| Crystal | Symmetry | Case | Theory | Remark | Result | measured |
|---|---|---|---|---|---|---|
| MgPb2S2Se | P-3m1 | neutral Se-on-Pb antisite, 24-atom cell | hybrid DFT (HSE06) | - | theoretical largest energy gap near the Fermi level 1.021 eV; theoretical energy separation between the highest filled and lowest empty states 1.021 eV | - |
| In<sub>2</sub>AlP<sub>2</sub>Sb | Cm | Sn substitutional on Sb (Sn<sub>Sb</sub>), 1 in 5 | mBJ | doubtful | theoretical largest energy gap near the Fermi level 0.941 eV | - |
| NaTl<sub>3</sub>Cu<sub>4</sub>Te<sub>2</sub>O<sub>12</sub> | C2/m | In substitutional on Tl (In<sub>Tl</sub>) (site 2 of 2), 1 in 6 | HSEsol | not the ground state | theoretical largest energy gap near the Fermi level 1.584 eV; theoretical energy separation between the highest filled and lowest empty states 1.584 eV; total spin magnetic moment of the cell 8 μ_B; maximum local spin moment 0.733 μ_B | - |
| HfSn<sub>3</sub>O<sub>8</sub> | P2 | - | r²SCAN+D3(BJ) | - | theoretical largest energy gap near the Fermi level 3.104 eV; theoretical energy separation between the highest filled and lowest empty states 3.104 eV | - |
| cesium manganese bromide (CsMnBr<sub>3</sub>) | P6<sub>3</sub>/mmc | neutral Cs vacancy defect (Vac<sub>Cs</sub>), 30-atom cell | DFT (PBEsol) | not the ground state | theoretical largest energy gap near the Fermi level 0.680 eV; theoretical energy separation between the highest filled and lowest empty states 0.000 eV | - |
| tin disulfide (SnS<sub>2</sub>) | I4<sub>1</sub>/amd | - | DD-r²SCANH | - | theoretical largest energy gap near the Fermi level 2.306 eV; theoretical energy separation between the highest filled and lowest empty states 2.306 eV | SnS2 (hexagonal, P-3m1): band gap 2.22 eV (300 K) |
| orthorhombic magnesium silicon nitride | - | - | RS-DDH | - | theoretical largest energy gap near the Fermi level 6.265 eV; theoretical energy separation between the highest filled and lowest empty states 6.265 eV | band gap 5.6 eV (wurtzite-type superstructure, orthorhombic, powder, X-ray absorption and emission spectroscopy) |
| Rb<sub>4</sub>AuBr<sub>3</sub> | Cmmm | neutral Br vacancy defect (Vac<sub>Br</sub>) (site 2 of 2), 32-atom cell | hybrid DFT (HSE06) | - | theoretical largest energy gap near the Fermi level 2.971 eV; theoretical energy separation between the highest filled and lowest empty states 0.529 eV; total spin magnetic moment of the cell 1 μ_B; maximum local spin moment 0.020 μ_B | - |